{"formula": "CuPt-ordered In2PAs", "sg": "R3m", "case": "(11-20) surface, 4.2 Å film", "xc": "PW91", "ionization potential [eV]": 5.28}
{"formula": "WSTe", "sg": "P6₃mc, No. 186", "case": "nanosheet, 2 layers", "xc": "r2SCAN+rVV10", "remark": "doubtful", "ionization potential [eV]": 3.21}
{"formula": "zinc-blende silicon carbide", "case": "(110) surface plane, 9.2 Å film, hydrogen-capped", "xc": "WC", "ionization potential [eV]": 5.06}
{"formula": "orthorhombic GeS", "sg": "Pnma", "case": "sheet, 4 layers", "xc": "LDA", "ionization potential [eV]": 5.08, "expt.": "GeS (orthorhombic (GeS-type, Pnma)): ionisation energy = 5.7 eV (photoemission)"}
{"formula": "Ca₃S₂Se", "sg": "P6̄m2, No. 187", "case": "(112̄0) surface plane, 4.0 Å film", "xc": "LDA", "ionization potential [eV]": 5.48}
{"formula": "anatase-type zirconia", "case": "(001) surface plane, 13.3 Å film", "xc": "SCAN", "ionization potential [eV]": 6.18}
{"formula": "MgCdZnTe₃", "sg": "P3m1, No. 156", "case": "(112̄0) surface plane, 9.1 Å film", "xc": "PBE0@PBE", "ionization potential [eV]": 6.35}
{"formula": "tantalum pentoxide (Ta₂O₅)", "sg": "Pmmn, No. 59", "case": "(010) surface plane, 13.0 Å film", "xc": "HSE06@PBE", "ionization potential [eV]": 6.81}
{"formula": "YNbO4", "sg": "P2/c", "case": "(001) surface, 8.0 Å film", "xc": "GGA-PBE", "ionization potential [eV]": 7.18}
{"formula": "W₃Te₂S₄", "case": "nanosheet", "xc": "PBEsol+SOC", "ionization potential [eV]": 4.84}
{"formula": "gallium(II) sulfide (GaS)", "sg": "R3̄m, No. 166", "case": "nanosheet, 3 layers", "xc": "PBE0@PBE", "ionization potential [eV]": 6.61, "expt.": "GaS (P63/mmc): ionisation energy = 6.5 eV (ultraviolet photoemission in ultrahigh vacuum)"}
{"formula": "InGaBP₃", "sg": "P3m1, No. 156", "case": "(112̄0) surface plane, 5.6 Å film", "xc": "HSEsol", "ionization potential [eV]": 5.41}